Computed values

Crystal & Space group & Theory & Remark & Highest phonon wavenumber at q = 0 (without LO–TO splitting) [cm-1] & observed \\
\hline
dilithium peroxide & P-6m2 & r2SCAN & without LO-TO splitting & 841 & Li2O2 (P63/mmc): highest zone-centre phonon = 790 cm⁻¹ (powder, Raman) \\
orthorhombic perovskite YGaO3 & - & r2SCAN & without LO-TO splitting & 676 & - \\
LiGaBr4 & P21/c & r²SCAN+rVV10 & without LO-TO splitting & 311 & - \\
Zn2TeO5 & C2/c & r2SCAN & without LO-TO splitting & 743 & - \\